r²SCAN+rVV10 gives Ba2SnS4 in P2_1/c a calculated band gap of 2.42 eV.
DFT (r2SCAN) predicts that Sr3Ag2In9 in Immm has a formation energy per atom of -0.43 eV atom⁻¹.
hybrid DFT (HSE06) predicts that Ag2Se in Pnma has a calculated band gap of 0.28 eV. Experimentally, Ag2Se (P212121) has a band gap of 0.2 eV (polycrystal).
DFT (r2SCAN) gives Zr3Co4Ge4 in Immm a bulk modulus B0 of 152 GPa.
optB86b-vdW predicts that Rb2Pt2Ge in R-3m has a sliding energy barrier of 0.09 meV/Å² and an energy barrier for interlayer sliding at the more resistant gap if two exist of 0.09 meV/Å².
DFT (r2SCAN) predicts that Cu2InO4 in C2/m has a theoretical density of 6.30 g/cc, a formation energy ΔEcp relative to the most competing phases of 216 meV per atom, an atomization energy per atom of 3.97 eV atom⁻¹ and a D(EF) of 0.28 per eV per atom.
r²SCAN+rVV10 gives the (10-17) surface of Sc2AsTe in R-3m an electron work function of 3.84 eV.
DFT (r2SCAN) predicts that the Tb2CuAl (102) surface in P4/mmm has a surface energy per unit area of 1.15 J/m2.
DFT (r2SCAN) gives TmIn3Al8P12 in P1 a formation energy per atom of -0.67 eV atom⁻¹.
DFT (r2SCAN) predicts that Mg2TiRh3 in P-3m1 has an average energy of a set of vacancies of 1.98 eV.
DFT (r2SCAN) gives the (001) surface of La4YSi2B8 in P4/mbm a surface energy per unit area of 1.20 J/m2.
DFT (r2SCAN) gives AgZn2O(BO3) in P21/c a volume per atom of 13.8 Å³/atom.
an optimally tuned hybrid with spin-orbit coupling predicts that SiSe in Cmc21 has a calculated band gap of 1.29 eV.
r²SCAN, against HSE06's band edges gives niobium incorporated on the molybdenum sublattice in CsLaMo2O8 in C2/c a defect donor level below the conduction band edge of 3.42 eV, a deepest defect energy level (above the VBM or below the CBM, whichever is closer) of 1.34 eV, an acceptor ionization energy of 1.34 eV, a classical energy barrier to non-radiative capture at the defect of 1.05 eV and an acceptor-related photoluminescence band maximum ħω_max of 2.30 eV.
DFT (r2SCAN) predicts that the NdCo2Ge2 (001) surface in I4/mmm has a surface energy per unit area of 1.37 J/m2.
DFT (r2SCAN) predicts that the Mg4Hg3Sn (104) surface in P4/mmm has a surface energy per unit area of 0.54 J/m2.
an optimally tuned hybrid (PBE-based) predicts that Ba2HoTaO6 in Fm-3m (remark: 4f levels left out) has a calculated energy difference ΔEg between the smallest direct and fundamental band gaps using the optimally tuned (OT) hybrid of 0.00 eV, a tuned short-range exact-exchange mixing parameter of 25.0 % and a Wannier spread Ω of the orbital used for tuning of 1.45 Å².
the study of adsorption in HSE06+D4 (starting from r²SCAN+rVV10's structures) predicts that the Sr2P2Se6 (100) surface in P2_1/c has a CO adsorption energy (HSE06+D4) of -0.45 eV.
DFT (r2SCAN) gives Sr2FeN2 in P-1 (remark: the magnetic order is undecided) a largest site-resolved magnetic moment of 2.62 μ_B, a net magnetization of 0.05 T and an energy advantage of parallel spin alignment over the best alternative arrangement of -194 meV per magnetic atom.
r²SCAN+rVV10 predicts that BaCd2Sb2 in P-3m1 has a volume per atom of 32.1 Å³/atom.
hybrid DFT (HSE06) predicts that SrCa2F6 in I4/mmm has a calculated lowest direct bandgap of 9.40 eV and a calculated SOC-corrected band gap of 9.23 eV.
DFT (r2SCAN) predicts that Sc2FeAl4Si2 in I4/mmm has a largest site-resolved magnetic moment of 1.11 μ_B, a net magnetization of 0.00 T, an abs(P(EF)) of 0.00 % and an energy advantage of parallel spin alignment over the best alternative arrangement of -57 meV per magnetic atom.
DFT (r2SCAN) gives the FeCo10B3 (100) surface in Fm-3m a surface energy per unit area of 2.72 J/m2.
r²SCAN+rVV10 gives LiZr3In4 in P4/mmm a volume per atom of 20.7 Å³/atom.
DFT (PBEsol) predicts that PdSc7Hf16N16 in Fmmm has a net magnetic moment μ of 0.00 μ_B/atom.
the study of a defect (r²SCAN, against HSE06's band edges) gives a lutetium interstitial in Ag6SiO4(SO4) in I4_1/amd an E_form (mid-gap Fermi level, growth conditions favoring the defect) of 4.41 eV and a formation energy of the interstitial with the Fermi level at midgap, referenced to the pure element of -4.97 eV.
DFT (r2SCAN) gives epsilon-Cu3Sn in Pmmn a rigidity modulus of 45 GPa and a Young's modulus of 121 GPa. As measured, Cu3Sn (Pmmn) has a shear modulus of 46.7 GPa (ultrasonic pulse-echo) and a Young's modulus of 123.2 GPa (ultrasonic pulse-echo).
DFT (r2SCAN) gives Hf2TcSi2 in P4/mbm a theoretical density of 10.41 g/cc, an atomization energy per atom of 6.52 eV atom⁻¹ and a D(EF) of 0.527 per eV per atom.
DFT (r2SCAN) gives Lu7Nb8MoC16 in P-1 a theoretical density of 9.55 g/cc, a formation energy ΔEcp relative to the most competing phases of 16 meV per atom, an atomization energy per atom of 7.17 eV atom⁻¹ and a D(EF) of 0.23 per eV per atom.
r²SCAN+rVV10 predicts that SnSb2Te3 in P3m1 has a formation energy per atom of -0.16 eV atom⁻¹.
DFT (r2SCAN) gives the FeIr5 (131) surface in Cmmm an electron work function of 5.34 eV.
r²SCAN+rVV10 predicts that Cu3SI in P21 has a volume per atom of 19.2 Å³/atom.